Compound & Symmetry & experiment & Theory & Average volume per atom [Å³ per atom] \\
\hline
Sr$_2$CaNiSi & No. 187 & - & GGA-PBEsol & 31.9 \\
Hg$_3$RhSe$_2$F$_5$ & No. 12 & - & r2SCAN+D4 & 18.5 \\
CaMgGe$_2$O$_6$ & No. 146 & - & r²SCAN & 10.6 \\
Sr2RuH5 & I4mm & - & r²SCAN & 13.7 \\
CsPb$_2$ClF$_4$ & No. 166 & - & r2SCAN+rVV10 & 22.7 \\
YBrCl$_4$ & No. 4 & - & r2SCAN+rVV10 & 25.6 \\
Cs$_2$PbSnBr$_6$ & No. 225 & - & r2SCAN+rVV10 & 39.6 \\
thallium iodate (TlIO$_3$) & No. 160 & - & r²SCAN & 18.6 \\
TiIn$_7$ & No. 38 & - & r²SCAN & 24.9 \\
Rb2Li12S7 & P-6 & - & r2SCAN+rVV10 & 16.6 \\
Si$_2$O$_3$F$_2$ & No. 43 & - & r2SCAN+rVV10 & 14.1 \\
Zr$_2$TiGeO$_8$ & No. 82 & - & r²SCAN & 10.6 \\
LaCuSi & P63/mmc & volume = 21.41 Å³/atom (diffraction) & r²SCAN & 21.5 \\
Ca$_2$La$_3$N$_3$H$_4$ & No. 166 & - & r²SCAN & 16.0 \\
Ba$_2$Zn$_2$As$_2$O & No. 187 & - & r²SCAN & 23.2 \\
CuTaO$_2$F$_2$ & No. 63 & - & r2SCAN+rVV10 & 12.7 \\